First-principles data

LaNi2Sn in R-3m by r2SCAN => volume 20.2 Å3/atom
ordered ReAs1.5P2.5 in No. 1 by PBEsol (remark: without LO-TO splitting) => highest phonon wavenumber at q = 0 (without LO–TO splitting) 481 cm⁻¹
strontium thorium bromide (SrThBr6) in No. 12 by rVV10 => computed energy gap 3.63 eV
ScNbFe4 in F-43m by WC => total magnetic moment per atom 0.99 μB/atom; vs measured: Sc0.5Nb0.5Fe2 (alloy, P63/mmc): saturation moment per atom 0.1433 μB (4 K, magnetometry)
LiYAuGa intermetallic in No. 216 by r2SCAN => mean density of states in a window of roughly ±0.2 eV centred on EF 0.488 states/eV per atom
Ta4W2Ru3 intermetallic in No. 164 by PET-MAD-S 1.6 (machine-learned potential) => lowest zone-center optical phonon frequency (negative if imaginary) 79.92 cm⁻¹
ordered MgS0.25Se0.75 in No. 160 by HSE06 => computed direct band gap 3.662 eV
tin silicide (SnSi2) in No. 74, -2.25% biaxial strain in the (001) plane, other dimensions held by r2SCAN => mean density of states in a window of roughly ±0.2 eV centred on EF 0.111 states/eV per atom, energy difference ΔE with respect to the unstrained lattice 13.47 meV/atom, mean in-plane stress σ∥ (positive = tensile) -4.078 GPa
Li5AgCu4 in Cmmm, -2.25% uniaxial strain along [100], other dimensions held by r2SCAN+rVV10 => mean density of states in a window of roughly ±0.2 eV centred on EF 0.290 states/eV per atom
niobium disulfide in No. 166, -1.5% biaxial strain in the (0001) plane by optB88-vdW (remark: without LO-TO splitting) => highest phonon wavenumber at q = 0 (without LO–TO splitting) 394 cm⁻¹; vs measured: unstrained NbS2 (3-layer polytype, R3m): highest zone-centre phonon 450 cm⁻¹ (Raman spectroscopy)
Hf8Rh2AgAu intermetallic in No. 139, -2% biaxial strain in the (110) plane by PBEsol (remark: without LO-TO splitting) => highest phonon wavenumber at q = 0 (without LO–TO splitting) 182 cm⁻¹
Ti4IrCu intermetallic in No. 123 by r2SCAN+SOC => mean density of states in a window of roughly ±0.2 eV centred on EF 0.503 states/eV per atom
Ca3Sr3GeS8 in No. 166 by PBEsol => E_form -1.77 eV per atom
AuMgCu2 intermetallic in No. 123, on the lattice of AuAgCu2 by PBEsol => mean density of states in a window of roughly ±0.2 eV centred on EF 0.322 states/eV per atom, average band velocity magnitude at EF 9.263 10⁵ m/s, direction-averaged Drude plasma frequency 8.033 eV, in-plane Drude plasma frequency 8.188 eV, Drude plasma energy ħω_p along the c axis 7.714 eV, ρ × λ (directional average) 8.082 10⁻¹⁶ Ω m²
NaGaSTe in Cc, on the lattice of AgGaSTe by HSE06 => computed direct band gap 3.091 eV
iron rhodium cobalt silicide (FeRhCoSi) in No. 216, +2% uniaxial strain along [001] by r2SCAN => volume 12.2 Å3/atom
magnesium oxide, +2% uniaxial strain along [001] by PBEsol => volume 9.5 Å3/atom; vs measured: unstrained MgO (Fm-3m): volume 9.34 Å³/atom (296 K, diffraction)
TaMnIrNi in Pmmm by PBEsol+SOC => mean density of states in a window of roughly ±0.2 eV centred on EF 0.800 states/eV per atom, largest local magnetic moment (spin contribution) 2.518 μB, largest orbital moment magnitude on any atom 0.032 μB
ordered Hg0.25Zn0.75Se0.5Te0.5 in No. 156 by r2SCAN => lowest zone-center optical phonon frequency (negative if imaginary) 19.10 cm⁻¹
In4P3Sb in I-42m by PET-OMat-S (machine-learned potential) => E_form -0.17 eV per atom
Hf2Mo intermetallic in No. 139, on the lattice of Nb2Mo by LDA (VWN) => mean density of states in a window of roughly ±0.2 eV centred on EF 1.352 states/eV per atom, average band velocity magnitude at EF 3.667 10⁵ m/s
AlPS2TeSe in No. 1 by SCAN+rVV10 => volume 25.9 Å3/atom
AuCuIn4 intermetallic in No. 97 by HSE06 (remark: doubtful: it includes the strain energy of another functional's geometry) => E_form -0.12 eV per atom
HfV5Sn2 intermetallic in No. 115 by r2SCAN+SOC (remark: doubtful: it includes the strain energy of another functional's geometry) => E_form -0.05 eV per atom